crystal & space group & case & experiment & theory & remark & result \\
\hline
TiFeSi & P63/mmc & - & - & PET-OMat-S (machine-learned potential) & - & compression modulus 158 GPa \\
ZnInCsSe$_2$ & Cmme & - & - & DFT (PBEsol) & doubtful: the gap is so narrow that the bands may be crossed or inverted & theoretical bandgap 0.1 eV \\
CsS$_3$ & P$\bar{1}$ & - & - & EV93 & - & electron effective mass 2.66 m₀ \\
Al$_2$S$_2$Se & I4$_1$md & - & - & DFT (PBEsol) & - & formation energy -1.0 eV per atom \\
ZrIn$_2$C & P6$_3$/mmc & - & - & r2SCAN meta-GGA & - & density of electronic states g(E) within roughly 0.2 eV on either side of the Fermi level 0.823 states/eV per atom; VRH shear modulus G 34.49 GPa; E$_{Hill}$ 92.37 GPa; C$_{11}$ 145.2 GPa; C$_{12}$ 66.50 GPa; C$_{13}$ 66.20 GPa \\
ULa$_6$O$_{12}$ & R$\bar{3}$ & +1.5% biaxial strain parallel to (0001) & unstrained ULa6O12 (R-3): a = 10.468, c = 9.982 Å (diffraction) & r2SCAN meta-GGA & - & lattice parameter a 10.63 Å; c 9.880 Å; D$_{calc}$ 6.504 g/cm³; average distance from each atom to its closest neighbor 2.279 Å; minimum first-shell coordination distance d$_{min}$ of La 2.381 Å; longest La–neighbour distance in the first coordination sphere 2.847 Å \\
Co$_2$Ti$_2$SiGe & P2$_1$/m & at 8 GPa & - & GAM & - & theoretical bandgap 0.0 eV \\
Be$_4$MgSSe$_4$ & R3m & under biaxial strain of +3% in the (10$\bar{1}$0) plane, other dimensions fixed & - & r2SCAN meta-GGA & - & average distance from each atom to its closest neighbor 2.267 Å; minimum first-shell coordination distance d$_{min}$ of Mg 2.478 Å; longest Mg–neighbour distance in the first coordination sphere 2.657 Å \\
AlIn$_2$BN$_4$ & Amm2 & - & - & DFT (PBEsol) & - & electron effective mass 0.12 m₀ \\
Cd3In2Al & Cmmm & -2.4% biaxial strain in the (001) plane & - & r2SCAN meta-GGA & doubtful & strain energy 7.138 meV per atom \\
HfSi$_4$C$_4$Sn & Cm & -3% biaxial strain parallel to (001) & - & r2SCAN meta-GGA & - & lattice parameter a 9.944 Å; b 3.063 Å; c 8.760 Å; D$_{calc}$ 5.697 g/cm³; average distance from each atom to its closest neighbor 1.912 Å; minimum first-shell coordination distance d$_{min}$ of Si 1.812 Å \\
AlSc$_4$Mg$_3$ & P4/mmm & - & - & AM05 & - & theoretical bandgap 0.0 eV \\